DFT results

Sn₄Ge₂S₃Te₃ in P2/m, under 4.5 GPa pressure | vdW-DF3-opt2 | mean atomic volume: 24.9 Å^3/atom
3R-NbS₂ | HSE06+D3(BJ) | mean atomic volume: 18.1 Å^3/atom
SiCoGe in Pnma | PET-OMat-S (machine-learned potential) | mean atomic volume: 14.5 Å^3/atom
InCrFBrCl in Pmm2, spins alternating (001) planes | GGA-PBEsol | mean atomic volume: 21.3 Å^3/atom
ScCrW₄ in Cm | HSE06 | mean atomic volume: 15.8 Å^3/atom
rutile MgF2 in P42/mnm, -3% biaxial strain in the (001) plane | r²SCAN | mean atomic volume: 10.3 Å^3/atom; vs expt.: unstrained MgF2 (P42/mnm): volume 10.87 Å³/atom (diffraction)
Sn₂MnTe₄ in C2/m, ferromagnetic alignment | SOGGA | mean atomic volume: 28.1 Å^3/atom
Cu2Pd2In3Sn in Pmm2 | GGA-PBEsol | mean atomic volume: 17.8 Å^3/atom